DFT results

AgNO2 in Imm2, free-standing 2D crystal, number of layers: 1; HSE06@PBE; ionization energy: 7.4 eV
Si3H, sheet, with Br for the outermost H; PBEsol; ionization energy: 5.3 eV
(101) Ba3In2O6 surface in I4/mmm, 4.1 Å thin film; rev-vdW-DF2; ionization energy: 4.6 eV
ordered SnS1.5Se0.5, free-standing 2D crystal; r2SCAN; ionization energy: 6.6 eV
(11-20) ordered Cd0.5Zn0.5Te surface in P3m1, 9.0 Å thin film; WC; ionization energy: 5.5 eV
(110) delta-H4NBr surface, 11.2 Å thin film; r2SCAN; ionization energy: 5.9 eV
rutile (TiO2), (110) facet, 9.7 Å thin film; r2SCAN; ionization energy: 7.7 eV; vs measured: ionisation energy = 7.67 eV (single crystal, (110) face, UPS work function plus XPS valence-band edge)
(10-10) ordered Mg0.5Zn0.5Se surface in R-3m, 7.7 Å thin film; PBEsol; ionization energy: 5.0 eV